DFT results

- SrMg3SnN4 in Cm, (001) in-plane biaxial strain of +0.75%: r2SCAN+rVV10 volume 14.1 Å³/atom
- Hg3ZnS2Te2 in Pmm2: DFT (PBEsol) volume 28.0 Å³/atom
- SrNiF6 in R-3: CHGNet 0.3.0+D3(BJ) (machine-learned potential) volume 13.5 Å³/atom [experiment: SrNiF6 (R-3m): volume = 12.02 Å³/atom (diffraction)]
- LaGdCo6B4 in P6/mmm: DFT (PBEsol) volume 10.8 Å³/atom
- SrSiO3 in R-3: HSE06 hybrid DFT volume 11.6 Å³/atom [experiment: SrSiO3 (C2/c): volume = 14.87 Å³/atom (293 K, diffraction)]
- YV2Ga2 in I4/mmm: r2SCAN meta-GGA volume 17.5 Å³/atom
- SrZn2InSi in I4mm: DFT (PBEsol) volume 20.8 Å³/atom
- In6As5Sb in P-4m2: DFT-LDA volume 28.7 Å³/atom